SiO2 (space group Ia-3d), +1.5% biaxial strain in the (111) plane, other dimensions held by DD-PBE0 → theoretical band gap 10.55 eV; vs measured: unstrained SiO2 (hexagonal, P3121): band gap 8.9 eV (direct)
silver tetracyanoborate (AgBC<sub>4</sub>N<sub>4</sub>) (space group P-43m), +1.6% biaxial strain in the (001) plane by r2SCAN → median energy of the optical transitions 8.193 eV, energy relative to the unstrained cell 0.095 meV/atom, mean in-plane stress, positive in tension 0.152 GPa
Ca<sub>6</sub>MoWO<sub>12</sub> (space group R-3) by HSE06 → theoretical smallest direct gap 4.165 eV
Sc3SnN2 (space group P63/mmc), at 6 GPa by HSE06 → theoretical band gap 0.00 eV
hafnium(II) oxide (HfO) (space group I4<sub>1</sub>md) by PBEsol → density of states within about 0.2 eV of the Fermi level 0.198 states/eV per atom, mean Fermi velocity 2.360 10⁵ m/s
RuAg<sub>6</sub>Pd<sub>2</sub> (space group Immm) by GAM → spin polarisation near the Fermi level -61.24 %
Ru<sub>2</sub>CoPt<sub>4</sub>Cu (space group P4/mmm), -0.5% biaxial strain in the (001) plane by rVV10 → volume 14.6 Å³/atom
hcp Mg (space group P63/mmc), +3% biaxial strain in the (0001) plane by PBEsol → theoretical band gap 0.00 eV; vs measured: unstrained Mg (P63/mmc): band gap 0 eV (a metal, no gap)
SbSe<sub>2</sub> (space group C2) by r2SCAN+D3(BJ) → theoretical smallest direct gap 0.976 eV
Ca<sub>8</sub>Mg<sub>6</sub>AlCd (space group Cmmm) by r2SCAN → volume 29.9 Å³/atom
Bi<sub>2</sub>In<sub>2</sub>Sb<sub>2</sub>Se<sub>9</sub> (space group C2/m) by rev-vdW-DF2 → theoretical band gap 0.18 eV
Ag<sub>2</sub>GeSTe<sub>2</sub> (space group Cmc2<sub>1</sub>) by r2SCAN → volume 27.9 Å³/atom
K2WCl4I2 (space group I4/mmm) by PET-OMat-S (machine-learned potential) → lowest optical phonon at the zone centre (negative if imaginary) -50.00 cm⁻¹
Mg<sub>3</sub>HfTi<sub>2</sub>Pd<sub>6</sub> (space group Cmmm) by r2SCAN+rVV10 → density of states within about 0.4 eV of the Fermi level 0.737 states/eV per atom
Ta<sub>4</sub>Ga<sub>3</sub>Al (space group Pmm2) by MS-B86bl → density of states within about 0.2 eV of the Fermi level 0.229 states/eV per atom
C<sub>2</sub>N<sub>2</sub>S<sub>2</sub>Se (space group Pnma), at 1.5 GPa by HSE06+D3(BJ) → theoretical band gap 3.14 eV